| crystal | space group | system | functional | remark | result | observed |
|---|---|---|---|---|---|---|
| CsRbH4N2 | Pm | ε_biax = -1.5% in the (001) plane | HSE06 hybrid DFT | - | calculated smallest direct gap 3.335 eV | - |
| ScInN2 | R-3m | 8 GPa | HSE06 hybrid DFT | - | calculated smallest direct gap 4.186 eV | - |
| InBPSb | R3m | uniaxially strained by -1% along [0001] | LDA+SOC | - | calculated smallest direct gap 0.435 eV | - |
| PbHg3TeSe3 | Cm | - | GW (G0W0 from r2SCAN) | - | calculated smallest direct gap 1.503 eV | - |
| TiO2 | Pnma | - | HISS+SOC | - | calculated smallest direct gap 4.822 eV | TiO2 (anatase, I41/amd): smallest direct gap = 3.98 eV (experiment quoted from earlier work) |
| HGaO2 | R3m | - | r2SCAN meta-GGA | - | calculated smallest direct gap 4.575 eV | HGaO2 (α, Pnma): optical gap = 5.27 eV (direct allowed transition, sol-gel dip-coated film on quartz, UV-VIS absorption) |
| Ga4As2BiP | I-4 | - | HSE06 hybrid DFT | - | calculated smallest direct gap 0.707 eV | - |
| ScInS2 | R-3m | - | HSE06 hybrid DFT | - | calculated smallest direct gap 2.191 eV | - |
| In3AlP3Sb | R3m | [0001]–[11-20] shear strain: +2.25% | HISS | - | calculated smallest direct gap 0.566 eV; energy relative to the unstrained cell 1.378 meV/atom; shear stress 0.754 GPa | - |
| MgZn3Se2Te2 | P3m1 | 8 GPa | r2SCAN meta-GGA | - | calculated smallest direct gap 1.561 eV | - |
| Ba4SbTe2I | I4/mmm | cell parameters taken from Ba4SbTe2Br | DFT (PBEsol) | - | calculated smallest direct gap 0.438 eV | - |
| γ-triphosphorus pentanitride | - | - | DFT (PBEsol) | - | calculated smallest direct gap 3.171 eV | - |
| Cs2KAt3 | P-3m1 | - | DFT-LDA | - | calculated smallest direct gap 3.006 eV | - |
| MgZn3S2Te2 | C2 | uniaxially strained by -1.6% along [100] | evGW0@r2SCAN | - | calculated smallest direct gap 3.046 eV | - |
| Au3SiF7 | Cm | - | N12-SX | - | calculated smallest direct gap 1.652 eV | - |
| KMg4SbBi2 | P4/mmm | uniaxially strained by +0.8% along [001] | HSE06 hybrid DFT | - | calculated smallest direct gap 1.278 eV; energy relative to the unstrained cell 0.206 meV/atom; uniaxial stress, positive in tension 0.260 GPa | - |
| half-Heusler HfRhBi | - | - | HSE06 hybrid DFT | - | calculated smallest direct gap 0.756 eV | - |
| Mg2STe | P3m1 | ε_biax = +2.25% in the (0001) plane | HSE06 hybrid DFT | - | calculated smallest direct gap 2.467 eV; energy relative to the unstrained cell 6.564 meV/atom; mean in-plane stress, positive in tension 1.621 GPa | - |
| Ge5S4Se | I4/mmm | - | r2SCAN meta-GGA | doubtful: the gap is so narrow that the bands may be crossed or inverted | calculated smallest direct gap 0.024 eV | - |
| manganese metasilicate (MnSiO3) | R-3 | ε_biax = +0.8% in the (0001) plane | HISS | - | calculated smallest direct gap 6.710 eV; largest spin moment on one atom 4.360 μB; energy relative to the unstrained cell 1.970 meV/atom; mean in-plane stress, positive in tension 4.181 GPa | - |
| Na2K3Br5 | C2/m | - | DFT (PBEsol) | - | calculated smallest direct gap 4.129 eV | - |
| ZnAs2 | Pna21 | on the lattice of ZnP2 | HSE06 hybrid DFT | - | calculated smallest direct gap 2.231 eV | unstrained ZnAs2 (P21/c): band gap = 0.98 eV (300 K, exciton line in transmission plus binding energy) |
| CaCdSn2O6 | Imm2 | - | DFT (PBEsol) | - | calculated smallest direct gap 1.665 eV | - |
| titanium orthosilicate (TiSiO4) | Pnc2 | - | HSE06 hybrid DFT | - | calculated smallest direct gap 4.490 eV; hole mass (harmonic mean over directions) 1.391 m_e; shear modulus (Hill average) 131.8 GPa; Young's modulus (Hill average) 342.2 GPa; Poisson's ratio (Hill average) 0.298; longitudinal speed of sound in a polycrystal 10.21 km/s | - |